Calculated properties

Sr2Pt2Al3GaSi2 (C2)
functional: DFT-r2SCAN
V/N: 19.6 Å^3/atom

SrNiIn4 (Cmcm), (110) surface, 8.6 Å film
functional: PET-OMat-S (machine-learned potential)
surface energy σ: 0.63 J m⁻²

ZnAlGaSiAs4 (I-4, No. 82)
functional: DFT-PBEsol
bulk modulus B0: 73 GPa

Ca2Zn7Al (P-4m2, No. 115), neutral Ca self-interstitial (Ca_i), simulation box of 30 atoms
functional: DFT-HSE06
N(E) within ~0.4 eV of EF: 0.343 states/eV per atom

Ag6Au2Al (Immm, No. 71)
functional: DFT-HSE06
N(E) within ~0.4 eV of EF: 0.237 states/eV per atom
ΔE_mix vs. I4/mmm Ag8Al and I4/mmm Au8Al: -31.88 meV/atom

HfRhPtZn (I-4m2, No. 119), Au-for-Pt substitution (Au_Pt), 1 out of 8
functional: optB88-vdW
N(E) within ~0.4 eV of EF: 0.319 states/eV per atom

AuO(110) slab (I41/a, No. 88), film thickness 9.6 Å
functional: DFT-PBEsol
surface energy σ: 0.79 J m⁻²

CdSnS2 (P4/mmm), neutral Cd interstitial, 32-atom cell
functional: r2SCAN+rVV10
N(E) within ~0.4 eV of EF: 0.191 states/eV per atom

SrRh6SbAs3 (P-6m2), neutral Sr interstitial, 33-atom cell
functional: mBEEF
N(E) within ~0.4 eV of EF: 0.458 states/eV per atom

TaAsTe(100) slab (Immm, No. 71), film thickness 5.4 Å
functional: vdW-DF-C09
N(E) within ~0.2 eV of EF: 0.556 states/eV per atom

Y3Sb (P1, No. 1), neutral H interstitial defect (H_i), Y-rich limit, 32-atom supercell
functional: DFT (LDA)
remark: doubtful: it includes the strain energy of another functional's geometry
ΔEf: -1.46 eV

Ba2SrSeO6 (Fm-3m, No. 225)
functional: DFT-r2SCAN
V/N: 14.7 Å^3/atom

Pd3Te2 (Ibam, No. 72)
functional: DFT-HSE06
N(E) within ~0.2 eV of EF: 0.468 states/eV per atom

YbNi2B2C (I4/mmm), P substituting for C, 1 in 5
functional: PET-OMat-S (machine-learned potential)
substitutional energy: 1.39 eV

In8P3As2Sb3 (Cm), S substituting for P (site 1 of 3), 1 in 9
functional: PET-OMat-S (machine-learned potential)
substitutional energy: -0.42 eV

Co3Si (P63/mmc, No. 194), Ir-for-Si substitution (Ir_Si), 1 out of 6
functional: OFR2
remark: doubtful: it includes the strain energy of another functional's geometry
substitutional energy: 1.61 eV

Ba2MgAgAl4 (C2/m, No. 12)
functional: DFT-HSE06
V/N: 28.6 Å^3/atom

RuIrO4 (Cmmm, No. 65)
functional: PBEsol+DMFT
highest long-lived on-site d-electron moment in the paramagnetic (PM) phase: 0.370 μ_B
largest unscreened (instantaneous) d-shell local moment: 1.507 μ_B

CaMgIn (Pnma), (001) surface, 4.4 Å film
functional: DFT-HSE06
WF: 3.05 eV

Tl2MnBr6 (Fm-3m, No. 225)
functional: DFT-HSE06
largest on-site spin moment: 3.442 μ_B

SnTeS4 (C2/m, No. 12), 2D sheet, layer count 1
functional: rVV10
harmonic average of the effective mass of holes over crystal directions: 0.563 m_0

WMoS2Se2 (P-6m2, No. 187)
functional: DFT-HSE06
calculated widest DOS gap near the Fermi level EF: 0.781 eV
calculated HOMO-LUMO gap: 0.781 eV
measured: WMoS2Se2 (alloy, P63/mmc): optical gap = 1.74 eV (nanostructure, UV-Vis absorbance)

Rh4SiP (R-3m, No. 166), C-for-P substitution (C_P), 1 out of 4
functional: DFT (LDA)
N(E) within ~0.4 eV of EF: 0.554 states/eV per atom

CaRh2GaSi (P4/nmm), Zn substituting for Ga, 1 in 6
functional: DFT-HSE06
remark: doubtful: it includes the strain energy of another functional's geometry
substitutional energy: 0.50 eV

CuAg2Ni3O6 (C2/m)
functional: EV93
net magnetic moment μ: 0.25 μ_B/atom

Ca3Ga5 (P21/m, No. 11), neutral vacancy on the Ca sublattice (V_Ca) (next to 4 Ca and 11 Ga), simulation box of 32 atoms
functional: DFT-r2SCAN
N(E) within ~0.4 eV of EF: 0.319 states/eV per atom

Pt2Pd2Sn (C2/m), (110) surface, 10.2 Å film
functional: DFT-r2SCAN
calculated electronic band gap: 0.00 eV

GaAl2N2As (P3m1, No. 156), Cd-for-Al substitution (Cd_Al) (site 3 of 4), 1 out of 16
functional: DFT-PBEsol
remark: doubtful
substitutional energy: 2.03 eV

ZrCu2Sn(10-10) slab (P63/mmc, No. 194), film thickness 3.7 Å
functional: HSE12s
N(E) within ~0.2 eV of EF: 0.247 states/eV per atom

La3Bi2S (P-3m1, No. 164)
functional: MACE-MPA-0 (machine-learned potential)
V/N: 32.7 Å^3/atom

Ga2NP (P-4m2, No. 115), neutral vacancy on the Ga sublattice (V_Ga) (next to 4 P), 32-atom supercell, elemental reference states
functional: DFT-r2SCAN
remark: doubtful
ΔEf: 3.28 eV

CrAs2(100) slab (C2/m, No. 12), film thickness 15.3 Å
functional: DFT (LDA)
remark: doubtful: it includes the strain energy of another functional's geometry
surface energy σ: 1.29 J m⁻²